According to B3LYP, InAlBr₄ (#2) has a theoretical energy band gap of 3.30 eV.
At the HSE06 level, SiGe₃ (#115) shows a theoretical energy band gap of 0.90 eV.
At the LDA (VWN) level, RhCo (R-3m) shows a theoretical energy band gap of 0.00 eV.
According to HSE06@PBE, a sheet of Mg₂Br₃Cl has a theoretical energy band gap of 4.76 eV.
At the r2SCAN level, a (100)-oriented SrCaTi₂O₆ surface (#121) (d_slab = 10.9 Å) shows a theoretical energy band gap of 3.01 eV.
At the HSE06 level, a sheet of rhombohedral germanium selenide (#160) (number of layers: 3) (remark: doubtful: the step to a band edge, which was taken from another method's bands, may not hold here) shows a theoretical energy band gap of 0.00 eV. As measured, GeSe (Pnma) has a band gap of 1.26 eV (nanostructure, 4 layers, diffuse reflectance).
According to HSEsol, a (010)-oriented Al₃As₂Sb surface (#44) (d_slab = 12.4 Å) has a theoretical energy band gap of 1.11 eV.
At the AM05 level, Ge3SSeTe (P3m1) shows a theoretical energy band gap of 0.39 eV.
At the r2SCAN+rVV10 level, KAg₃Se₂ (#12) shows a theoretical energy band gap of 0.22 eV. Measurements on it find an optical gap of 1.0 eV (roughly, an indirect gap, at an unstated temperature, by UV–vis spectroscopy).
According to LDA, B₂SbP (#115) has a theoretical energy band gap of 0.55 eV.
According to PBE0, MgSn₂GeO₄ (#6) has a theoretical energy band gap of 2.53 eV.
At the PBEsol level, a (0001)-oriented Fe₃Sn surface (#194) (d_slab = 8.5 Å) shows a theoretical energy band gap of 0.00 eV.
According to HSE06@PBE, CsK3Br4 (Im-3m) has a theoretical energy band gap of 4.89 eV.
According to HSE06@PBE, Ba₂SeS (#123) has a theoretical energy band gap of 2.89 eV.
According to LDA, Sr₂AuC (#63) has a theoretical energy band gap of 0.00 eV.
At the PBEsol+D3(BJ) level, a sheet of In2SeS (Cm) (1 layer) shows a theoretical energy band gap of 1.92 eV.